DFT results

- Ca2IrPdZn (space group Imm2, #44): PET-MAD-S 1.6 (machine-learned potential) K0 77 GPa
- Sc4AgCu2Ga (space group R-3m, #166): PET-MAD-S 1.6 (machine-learned potential) K0 83 GPa
- LaRu2SiAs (space group I4mm, #107): DFT-PBEsol K0 140 GPa
- Li4Si2SeS5 (space group Cm): DFT-PBEsol K0 37 GPa
- ScTaC2 (space group Pmmn): PET-MAD-S 1.6 (machine-learned potential) K0 211 GPa
- PtPdTeSe3 (space group Pc): DFT-PBEsol K0 39 GPa
- Y4Au3Zn (space group P4/mmm): DFT-PBEsol K0 87 GPa
- CdHgZn2S4 (space group I-4, #82): vdW-DF-cx K0 64 GPa
- Sr2GaSiN (space group P2_1/m, #11): SOGGA11 K0 43 GPa
- IrNi3Pd2 (space group Amm2): PET-OMat-S (machine-learned potential) K0 199 GPa
- Mg2Cd4S4TeSe (space group Cm): SevenNet-0 (machine-learned potential) K0 47 GPa
- Ta3Ir (space group Pm-3n, #223): PET-OMat-S (machine-learned potential) K0 229 GPa
- hexagonal TaSi2: HSEsol K0 210 GPa; vs measured: bulk modulus 192.5 GPa (295 K, resonant ultrasound spectroscopy)
- ScHI2 (space group R3m, #160): HSE06+D3(BJ) K0 36 GPa
- Ba3La6Co2Cu (space group P-31m, #162): PET-OMat-S (machine-learned potential) K0 18 GPa
- LaLuB4C4 (space group P4/m, #83): PET-OMat-S (machine-learned potential) K0 169 GPa
- Ni7PtAl4 (space group Pm): DFT-r2SCAN K0 195 GPa
- AuRhO2 (space group P6_3/mmc, #194): DFT-PBEsol K0 193 GPa
- VTeSe4 (space group C2/m, #12): rVV10 K0 36 GPa
- Zr6RuInSi (space group P-6, #174): DFT-r2SCAN K0 113 GPa
- Ga3Al5PAs7 (space group Pm, #6): DFT-PBEsol K0 73 GPa
- Pb8SeSTe6 (space group P-1, #2): GFN1-xTB (tight binding) K0 97 GPa
- Pt3Ag5 (space group P4/mmm, #123): DFT-PBEsol K0 162 GPa
- SrV2O6 (space group C2/c, #15): DFT-PBEsol K0 30 GPa